Simulation summary

[PET-OMAD-S (machine-learned potential)] antifluorite Li₂O: V/N = 8.0 A^3/atom; vs experimental value: volume 8.23 Å³/atom (diffraction)
[GGA-PBEsol] β-MoB₂: min. optical phonon freq. at Γ (imag. as negative) = 193.9 cm⁻¹
[r²SCAN] tetragonal FeCd₂Ag [No. 123], (001) biaxial strain, ε = +1%: theoretical VBM–CBM gap = 0.00 eV
[GGA-PBEsol] tetragonal TiNbMoGa [No. 99]: single-crystal elastic constant C13 = 127.4 GPa, single-crystal elastic constant C33 = 243.6 GPa, single-crystal elastic constant C44 = 84.53 GPa, Drude plasma energy ħω_p averaged over directions = 3.106 eV, basal-plane Drude plasma energy ħω_p = 3.121 eV, c-axis Drude plasma frequency = 3.075 eV
[PBEsol+D4] trigonal Rb₆OTe₂ [No. 164], with the lattice vectors of Cs₆OTe₂: average electronic part of the relative permittivity = 4.170, isotropically averaged refractive index n(λ → ∞) = 2.042
[GGA-PBEsol] RbK2ReO4 [I-4]: formation energy per atom = -1.69 eV atom⁻¹
[GGA-PBEsol] tetragonal LuTi₂Co₃ [No. 123]: V/N = 13.9 A^3/atom
[r²SCAN] monoclinic Y₂ScCu₃O₆ [No. 12]: theoretical VBM–CBM gap = 2.74 eV
[HSE] monoclinic Mg₂BN₂Cl [No. 15], with the lattice vectors of Mg₂BN₂Br: theoretical VBM–CBM gap = 4.57 eV
[PET-OMAD-S (machine-learned potential)] Rb3NaI8 [Cm] (remark: without LO-TO splitting): top zone-centre optical mode = 160 cm⁻¹
[LAK] tetragonal Mo₂RuRh₃Si₂ [No. 107], [110] axis strained uniaxially by -0.8%: N(E) within ~0.2 eV of EF = 0.435 states/eV per atom
[r²SCAN] tetragonal Ti₂AlSb₃ [No. 115]: formation energy per atom = -0.41 eV atom⁻¹
[rSCAN] trigonal MgZn₂O₃ [No. 156], (0001) plane strained biaxially by +3%, remaining dimensions unchanged: theoretical min. direct gap = 1.680 eV; vs experimental value: MgZn2O3 (alloy, P63mc): band gap 3.99 eV (film, optical transmission)
[TASK] rhombohedral Ba₂Rh₂Zn [No. 166], (0001) biaxial strain, ε = -2.4%: N(E) within ~0.2 eV of EF = 0.886 states/eV per atom
[HSE] monoclinic AuCu₃O₂ [No. 3]: theoretical min. direct gap = 1.745 eV, hole eff. mass (directional harmonic avg.) = 0.479 m0
[PET-OMAD-S (machine-learned potential)] chalcopyrite-type ZnSnP₂: formation energy per atom = -0.18 eV atom⁻¹; vs experimental value: formation enthalpy -86.6 kJ/mol
[GGA-PBEsol] cubic Ru₄ZrGe₃ [No. 229]: formation energy per atom = -0.41 eV atom⁻¹
[r2SCAN+D3(BJ)] orthorhombic V₄WRu [No. 65], (001) biaxial strain, ε = -2%: N(E) within ~0.2 eV of EF = 0.464 states/eV per atom, energy difference ΔE with respect to the unstrained lattice = 14.76 meV atom⁻¹, half-trace of the in-plane stress tensor (compression negative) = -9.149 GPa
[HSE06+D3(BJ)] rhombohedral MoS₂, under an applied pressure of 1 GPa: theoretical VBM–CBM gap = 1.17 eV
[r²SCAN] orthorhombic ordered Cs₀.₅Rb₀.₅LiZnO₂ [No. 21]: maximum zone-centre vibrational frequency of the computational cell = 561.9 cm⁻¹, energy of mixing ΔE_mix (reference states: RbLiZnO₂ and CsLiZnO₂, both in space group I-4m2) = 1.535 meV atom⁻¹
[GGA-PBEsol] cubic Hf₂CuGa [No. 225]: electrical resistivity at 300 K = 46.1 μΩ-cm
[r²SCAN] rhombohedral IrPt₃Rh₄ [No. 166], under an applied pressure of 4.5 GPa: V/N = 14.2 A^3/atom
[HSE] orthorhombic TiIr [No. 65], (001) biaxial strain, ε = +1.5%: theoretical VBM–CBM gap = 0.00 eV; vs experimental value: unstrained TiIr (phase not stated): band gap 0 eV (a metal, no gap)
[HSE] tetragonal ordered Hf₀.₅Zr₀.₅RuSb [No. 115] (remark: without LO-TO splitting): top zone-centre optical mode = 203 cm⁻¹